Computed values

compound & space group & case & experimental value & method & remark & result \\
\hline
InSeCl & Pmmn & in the ScSeCl lattice & - & r2SCAN50 & - & absorption edge at α = 10 μm⁻¹ 5.604 eV; 589 nm reflectivity 13.86 %; refractive index at a wavelength of 589 nm 2.186; imaginary refractive index (589 nm) 0.000; refractive index at a wavelength of 193 nm 3.329; imaginary refractive index (193 nm) 0.792 \\
Rh2CuAl3 & P4/mmm & - & - & optB88-vdW & - & average DOS within approximately ±0.2 eV of the Fermi level 0.251 states/eV per atom \\
WCuAl & Imma & - & - & r²SCAN & - & average DOS within approximately ±0.2 eV of the Fermi level 0.280 states/eV per atom \\
Sc3Cu2Cd & P4/mmm & - & - & r²SCAN & - & elastic tensor component C33 115.2 GPa; elastic tensor component C44 59.84 GPa; isotropic Poisson ratio (VRH) 0.284; longitudinal wave velocity of the polycrystalline aggregate 5.064 km s⁻¹; aggregate shear-wave velocity VS 2.780 km s⁻¹; Debye temperature ΘD from the average sound velocity 348.6 K \\
ZrTa2SiC4 & P3m1 & - & - & LAK & - & atomic volume 13.9 Å3/atom \\
VZn5Ag2 & I4/mmm & in the VAu5Ag2 lattice & - & PBEsol & - & average DOS within approximately ±0.2 eV of the Fermi level 0.426 states/eV per atom; spin polarisation near the Fermi level -41.11 %; maximum local spin moment 0.929 Bohr magnetons \\
CuTi4Al5 & P4/mmm & [001]–[110] shear strain: +1.5% & - & r²SCAN & - & average nearest-neighbor distance 2.728 angstrom; shortest Al–neighbor distance in the first coordination shell 2.545 angstrom; first-shell Al bond distance (max.) 2.872 angstrom \\
Mn2CrB6 & P6/mmm & - & - & rSCAN & - & total magnetic moment per atom 0.84 μB/atom \\
CoO & P4_2/mmc & - & CoO (Fm-3m): volume = 9.71 Å³/atom (diffraction) & PBEsol & - & atomic volume 9.2 Å3/atom \\
SrGeCl6 & Fm-3m & - & - & HSE06 & - & bulk modulus K 24 GPa \\
C6H8I4Hg2N2 & P-1 & - & - & r2SCAN+D4 & doubtful & hole conductivity effective mass (directional harmonic mean) 1.376 m_0 \\
CH7N7O4 & Pc & at a pressure of 4 GPa & - & HSE06+D3(BJ) & - & average electron effective mass 3.33 m_0 \\